DFT results

rutile manganous fluoride, +1.2% (001) biaxial strain; GGA-PBEsol (remark: not the ground state); lattice parameter a 4.950 Å; lattice constant c 3.279 Å; density 3.841 g/cm³; mean nearest-neighbour distance 2.134 Å; min. F–1NN distance 2.134 Å; longest F bond length in the first coordination shell 2.135 Å [lab value: unstrained MnF2 (P42/mnm): density 3.98 g/cm³ (single crystal); unstrained MnF2 (tetragonal, P42/mnm): a = 4.87, c = 3.31 Å]
Fe₈Co₇Pt in P4/mmm; GGA-PBE; density 9.289 g/cm³; mean nearest-neighbour distance 2.469 Å; lattice parameter a 2.812 Å; lattice constant c 23.84 Å; average Pt-site bond length (8 nearest neighbors) 2.689 Å
Hf3VCN3 in I4mm, on the lattice of Hf3ZrCN3; GGA-PBEsol; density of states within about 0.2 eV of the Fermi energy 0.451 states/eV per atom
Co5Ag2Cu in P3m1; EAM (force field); stiffness matrix element C44 37.41 GPa; Poisson's ratio (Hill) 0.361; longitudinal sound velocity vl (polycrystalline) 4.703 km s⁻¹; transverse elastic wave velocity in the polycrystal 2.192 km s⁻¹; θD from the mean sound velocity 313.2 K
YPd₂Si₂ in I4/mmm; revPBE; density of states within about 0.2 eV of the Fermi energy 0.491 states/eV per atom
CrNbS₄ in P6̄m2, P = 2 GPa; rVV10 (remark: doubtful); lowest ω_opt(Γ) (< 0 if imaginary) 31.20 1/cm
InGaAl₂P₄ in R3m, +1.5% strain applied along the [0001] axis; GGA-PBEsol; calculated E_gap 1.0 eV
stannite Cu₂CdSnTe₄; GGA-PBE; lattice parameter a 6.322 Å; lattice constant c 12.49 Å; density 5.780 g/cm³; mean nearest-neighbour distance 2.670 Å [lab value: a = 6.198, c = 12.256 Å (powder), density 6.127 g/cm³ (stannite, 300 K, X-ray)]
Nd₂CuO₄ (neodymium copper oxide) in I4/mmm, +4.5% uniaxial deformation along [100], cell otherwise fixed; GGA-PBEsol; net magnetization 0.8 Bohr magnetons per atom
LiICl2 in R-3m; GGA-PBE; calculated Eg (direct) 1.739 eV
GeSi3C3Sn in Pm, +1.5% uniaxial strain along [001]; GGA-PBE; density of states within about 0.4 eV of the Fermi energy 0.135 states/eV per atom; E_strain 2.241 meV per atom; tension-positive uniaxial stress 3.233 GPa
TaRuN₂ in P6̄m2; LDA; density of states within about 0.2 eV of the Fermi energy 0.884 states/eV per atom; Fermi velocity averaged over the Fermi surface 2.606 10⁵ m/s
SnCdGe2N4 in Cm; PET-MAD-S 1.6 (machine-learned potential); mean atomic volume 14 A^3/atom
MgZnO2 in Cmmm; GGA-PBE; lattice parameter a 7.869 Å; cell parameter along the b axis 7.893 Å; lattice constant c 3.301 Å; density 3.942 g/cm³; mean nearest-neighbour distance 1.970 Å
AuCu5Sn6 in P-3m1, -1.5% biaxial strain in the (10-10) plane; revPBE; density of states within about 0.4 eV of the Fermi energy 0.312 states/eV per atom
MgNiO₂ in R3̄m; GGA-PBEsol; formation energy per atom -1.7 eV per atom
Na2FBr in R-3m, on the lattice of Na2FCl; r²SCAN; direction-averaged optical dielectric constant 2.498
HgGaS₂Cl in P2/m; GGA-PBE (remark: doubtful); lattice parameter a 4.935 Å; lattice constant c 7.387 Å; conventional unit-cell parameter β 104.9 degrees
zinc-blende AlP in F-43m, +1.6% uniaxial strain along [110], other dimensions held; PBEsol+D3; E_strain 2.525 meV per atom; tension-positive uniaxial stress 2.421 GPa
AgInOS in P3m1, at 1 GPa; GGA-PBE; density of states within about 0.2 eV of the Fermi energy 0.419 states/eV per atom; Fermi velocity averaged over the Fermi surface 2.759 10⁵ m/s
ZrCo2 in Fd-3m, +1.5% biaxial strain in the (001) plane; PET-OMat-S (machine-learned potential); mean atomic volume 14 A^3/atom [lab value: unstrained ZrCo2 (Fd-3m): volume 13.89 Å³/atom (diffraction)]
SnGeBi₄Te₈, sheet, in-plane uniaxial ε = +2%, ⊥ shortest lattice translation, other dimensions kept constant; HSEsol (remark: doubtful: the step to a band edge, which was taken from another method's bands, may not hold here); calculated E_gap 0.4 eV
cubic Rb₃Bi in Fm3̄m; revPBE+D3(BJ); mean atomic volume 46 A^3/atom
NbReS2Se2 in R3m, +3% biaxial strain in the (0001) plane, other dimensions held; LDA (VWN) (remark: doubtful: the average over energy may be far from the value at the Fermi level itself, and can even change the other way); density of states within about 0.2 eV of the Fermi energy 0.663 states/eV per atom
CuPt-ordered GaAs₀.₅Sb₀.₅ in R3m, -1.5% uniaxial deformation along [0001], cell otherwise fixed; GGA-PBEsol; density of states within about 0.2 eV of the Fermi energy 0.028 states/eV per atom; E_strain 2.404 meV per atom; tension-positive uniaxial stress -1.871 GPa
ZrMoCN in P3m1; GGA-PBE; lattice parameter a 3.063 Å; lattice constant c 5.751 Å; density 7.577 g/cm³; mean nearest-neighbour distance 2.234 Å; min. N–1NN distance 2.242 Å; longest N bond length in the first coordination shell 2.319 Å
ordered GaP₀.₇₅As₀.₂₅ in Amm2, +2.25% strain applied along the [100] axis; GGA-PBEsol (remark: without LO-TO splitting); highest optical phonon frequency at Γ 354 1/cm
Lu2Pb2O7 in C2/m; GGA-PBEsol (remark: without LO-TO splitting); highest optical phonon frequency at Γ 779 1/cm
TiWC in P3m1; MACE-MPA-0 (machine-learned potential); mean atomic volume 12 A^3/atom
TiVO4 in I-4m2, +2.25% shear strain between [110] and [001]; GGA-PBE; calculated E_gap 0.0 eV
rhombohedral barium metatitanate, under biaxial strain of +2% in the (0001) plane, other dimensions fixed; HSE06; calculated E_gap 4.1 eV [lab value: unstrained BaTiO3 (tetragonal, P4mm): band gap 3.2 eV]
ScN (scandium(III) nitride) in Fm3̄m; GGA-PBE; total DOS at the Fermi energy 0.021 states/eV per atom